DFT results

At the GFN1-xTB (tight binding) level, CoNiSi2 in Pmc21 (-0.5% biaxial strain in the (001) plane) shows a volume of 13 Å^3/atom.
According to r2SCAN+D3(BJ), C5H8F4N2O in C2/c ((001) plane strained biaxially by +0.75%) has a volume of 9 Å^3/atom. When unstrained C5H8F4N2O (C2/c) is measured, the volume is 9.04 Å³/atom (93 K, diffraction).
According to SevenNet-0 (machine-learned potential), NbSc2SbO8 in Cmmm has a volume of 12 Å^3/atom.
According to MACE-MPA-0 (machine-learned potential), CrCu4Te3Se in Cm has a volume of 23 Å^3/atom.
According to PET-MAD-S 1.6 (machine-learned potential), In3TlAl2Sb6 in Pmm2 has a volume of 33 Å^3/atom.
According to PBE+U, FeLa2SrO5 in I4/mcm has a volume of 15 Å^3/atom.
At the WC level, 1T-PdSe2 in P-3m1 shows a volume of 20 Å^3/atom. Experimentally, PdSe2 (Pbca) has a volume of 21.20 Å³/atom (diffraction).
According to rMS-RPBEl, Al2Cd3P4 in C2/c has a volume of 23 Å^3/atom.